Computed values

Crystal	Symmetry	System	Functional	Atomic volume [Å^3/atom]	observed
RuNiTi2	P4/mmm	at 6 GPa	DFT (PBE)	13.7	-
Al3B5As8	Pm	-	DFT-LDA	16.1	-
beta-BiI	-	-	r²SCAN+D3(BJ)	40.9	volume 39.78 Å³/atom (diffraction)
cubic GeSe	-	-	rev-vdW-DF2	22.4	GeSe (Pnma): volume 22.91 Å³/atom (diffraction)
tetragonal spinel ZnV2O4	-	ε_[110] = +2.4%, uniaxial	PET-OMat-S (machine-learned potential)	11.3	unstrained ZnV2O4 (Fd-3m): volume 10.62 Å³/atom (diffraction)
Ca2CuO2Cl2	I4/mmm	+2.4% biaxial strain in the (001) plane	PET-OMAD-S (machine-learned potential)	15.9	unstrained Ca2CuO2Cl2 (I4/mmm): volume 15.99 Å³/atom (diffraction)
NbSiC2	P3m1	-	PET-MAD-S 1.6 (machine-learned potential)	12.3	-
SnGeSi2O8	P1	ε_[001] = +0.75%, uniaxial	PET-OMAD-S (machine-learned potential)	17.9	-
LaScO3	P3m1	P = 4.5 GPa	r2SCAN meta-GGA	13.4	LaScO3 (Pnma) at ambient pressure: volume 13.31 Å³/atom (diffraction)
Ag6GeCrS8	Pm	+1% isotropic strain within the (010) plane	PET-OMAD-S (machine-learned potential)	21.2	-
beta-Ti	-	P = 1.5 GPa	DFT (PBEsol)	16.3	Ti (Im-3m) at ambient pressure: volume 17.68 Å³/atom (298 K, diffraction)
Co2Pd3Si10	I4/mmm	-0.8% isotropic strain within the (001) plane	MACE-MPA-0 (machine-learned potential)	14.9	-